Simulation summary

Compound & Space group & Case & Functional & Remark & Result & experimental value \\
\hline
rhombohedral indium aluminum oxide InAlO$_3$ & R3c & (11$\bar{2}$0)-plane biaxial strain: +1.5% & DFT (PBEsol) & - & energy relative to the unstrained cell 4.312 meV/atom; mean in-plane stress, positive in tension 4.639 GPa & - \\
hexagonal Ge1 Mg1 S6 Y2 & P$\bar{6}$m2 & at 8 gigapascals & DFT (PBE) & - & volume 21 Å³/atom & - \\
zirconium vanadium tungsten selenide Zr$_2$VWSe$_8$ & - & sheet & r2SCAN meta-GGA & not the ground state; doubtful & largest spin moment on one atom 1.558 μB & - \\
trigonal ordered Cd$_{0.25}$Mg$_{0.75}$S$_{0.75}$Te$_{0.25}$ & P3m1 & (0001)-plane biaxial strain: +1% & GLLB-SC & - & hole mass (harmonic mean over directions) 0.539 m_e & - \\
cubic V-Pb compound V$_3$Pb & Pm$\bar{3}$n & with the lattice vectors of V$_3$Ge & r2SCAN meta-GGA & - & density of states within about 0.2 eV of the Fermi level 1.067 states/eV per atom & - \\
tetragonal cadmium lead oxide CdPbO$_2$ & P4mm & at 3 gigapascals & DFT (PBEsol) & - & volume 16 Å³/atom & - \\
Sc3Al2N5 & C2/m & -1.5% biaxial strain in the (100) plane & DFT (PBEsol) & - & calculated smallest direct gap 1.286 eV & - \\
gallium nitride & - & with the lattice vectors of AlN & DFT (PBEsol) & - & static dielectric constant 9 & unstrained GaN (wurtzite, P63mc): static permittivity = 9 \\
WTiC & R3m & - & optB88-vdW & - & volume 13 Å³/atom & - \\
GaB3N2As2 & P3m1 & - & rev-vdW-DF2 & - & density 4.469 g/cm³; mean distance to the nearest neighbour 1.828 Å; lattice constant a 3.216 Å; lattice constant c 11.61 Å; mean distance from the As site to its 3 nearest neighbours 1.905 Å & - \\
WC-type NbN & P-6m2 & - & DFT (PBEsol) & - & density 8.339 g/cm³; mean distance to the nearest neighbour 2.215 Å; lattice constant a 2.934 Å; lattice constant c 2.856 Å; shortest distance from Nb to another atom 2.215 Å & a = 2.94, c = 2.79 Å (diffraction); NbN (phase not stated): density = 8.4 g/cm³ (298 K) \\
fluorite hafnium oxide & - & - & DFT (PBEsol) & - & volume 11 Å³/atom & volume = 11.15 Å³/atom (diffraction) \\